Computed values

With r2SCAN meta-GGA, we obtain for Ti₂WNi (space group P4/mmm) a D(E) averaged from about 0.2 eV below to about 0.2 eV above EF of 0.853 states/eV per atom, a mean carrier speed at the Fermi energy of 3.540 10⁵ m/s, a direction-averaged ωp of 4.886 eV, an ab-plane unscreened plasma frequency of 5.293 eV, a ħω_p,c of 3.948 eV and a directionally averaged resistivity–mean free path product of 8.889 10⁻¹⁶ Ω m².
With DFT-LDA, we obtain for CuAu-ordered CuInS2 (space group P-4m2) (+1% biaxial strain in the (001) plane) a mean atomic volume of 20.5 Å^3/atom. Experimentally, unstrained CuInS2 (I-42d) has a volume of 21.04 Å³/atom (diffraction).
With DFT (PBEsol), we obtain for CrWF₆ (space group R3̄) a largest local magnetic moment (spin contribution) of 2.262 μ_B.
With HSE06 hybrid DFT, we obtain for CsNaTe (space group P-6m2) a lowest zone-centre optic mode frequency (negative when imaginary) of 46.29 cm⁻¹.
Calculations on Ta₂NbRu₆Pt₃ (space group C2/m) (pressurized to 2 GPa) with r2SCAN meta-GGA yield a maximum first-shell bond length around niobium of 2.769 angstrom and a volumetric change of -0.653 %.
With HSE06 hybrid DFT, we obtain for In₃Ga₅P₂As₆ (space group R3m) (strained +1.2% in shear between [11̄00] and [0001]) a theoretical lowest direct bandgap of 0.647 eV, an energy relative to the unstrained structure of 0.382 meV atom⁻¹ and a shear component of the stress tensor of 0.419 GPa.
Calculations on KTlGeCl5Br (space group Imm2) with rev-vdW-DF2 (remark: without LO-TO splitting) yield a highest-frequency Γ mode without LO–TO splitting of 286 cm⁻¹.
Calculations on Rb₂HgF₆ (space group Fm3̄m) with r2SCAN meta-GGA yield a ΔHf of -1.93 eV per atom.
With HISS+SOC, we obtain for Ti₃TaIn₂ (space group P4/mmm) (pressurized to 10 GPa) a lowest zone-centre optic mode frequency (negative when imaginary) of 110.7 cm⁻¹.
Calculations on AuBe5-type HfNi₅ with r²SCAN+rVV10 (remark: doubtful: the cells may be in different spin or electronic states, so their differences needn't come from the stated change) yield a D(E) averaged from about 0.2 eV below to about 0.2 eV above EF of 0.775 states/eV per atom.
With PET-MAD-S 1.6 (machine-learned potential), we obtain for In3Ga3AlP7 (space group R3m) (remark: without LO-TO splitting) a highest-frequency Γ mode without LO–TO splitting of 448 cm⁻¹.
Calculations on Ag2LiSbTe4 (space group I-42m) with DFT (PBEsol) yield an elastic constant C44 of 11.31 GPa, a ν_VRH of 0.380, a polycrystalline longitudinal sound velocity of 2.808 km/s, a polycrystalline shear wave velocity of 1.235 km/s and a Debye temperature derived from elastic moduli of 130.5 K.
With SevenNet-0 (machine-learned potential), we obtain for HfMoC₂ (space group R3m) a mean atomic volume of 11.6 Å^3/atom.
Calculations on BaTiAs₂O₈ (space group P3̄) with HSE06 hybrid DFT yield a ΔHf of -2.20 eV per atom.
With HSE06 hybrid DFT, we obtain for MgZnSe2 (space group R3m) (at 1.5 GPa) a theoretical lowest direct bandgap of 2.860 eV.
Calculations on Ca2In2S5 (space group P-3m1) (+1.6% biaxial strain in the (0001) plane) with vdW-DF2 yield a theoretical lowest direct bandgap of 0.221 eV.
With r²SCAN+SOC, we obtain for CaLaSi₂ (space group Pmc2₁) a ΔHf of -0.69 eV per atom.
Calculations on HgSe (space group C2/m) with optB88-vdW yield a mean atomic volume of 26.2 Å^3/atom. In experiments on HgSe (F-43m), the volume is 28.15 Å³/atom (diffraction).
With r2SCAN meta-GGA, we obtain for HfAg₂In (space group P2/m) (remark: doubtful) a mean atomic volume of 19.9 Å^3/atom.
With PET-OMat-S+D3(BJ) (machine-learned potential), we obtain for ordered BeS₀.₅Se₀.₅ (space group P4̄m2) (pressurized to 1.5 GPa) a lowest zone-centre optic mode frequency (negative when imaginary) of 181.4 cm⁻¹.
Calculations on K₂FeGeTe₄ (space group I4̄2m) (uniaxially strained by +1% along [001]) with r²SCAN+rVV10 yield a mean atomic volume of 31.9 Å^3/atom.
With r2SCAN meta-GGA, we obtain for Ra₂SeF₂ (space group I4/mmm) a lattice constant a of 4.322 angstrom, a cell parameter along the c axis of 14.26 angstrom, a mass per unit volume of 7.092 g/cc and an average nearest-neighbor distance of 2.893 angstrom.
Calculations on PbSnO₃ (space group R3̄) (pressurized to 3 GPa) with PET-OMAD-S (machine-learned potential) yield a mean atomic volume of 15.2 Å^3/atom. As measured, PbSnO3 (Fd-3m) at ambient pressure has a volume of 15.39 Å³/atom (diffraction).
With DFT (PBEsol), we obtain for Cs₄Au₂PSb (space group Amm2) (remark: without LO-TO splitting) a highest-frequency Γ mode without LO–TO splitting of 307 cm⁻¹.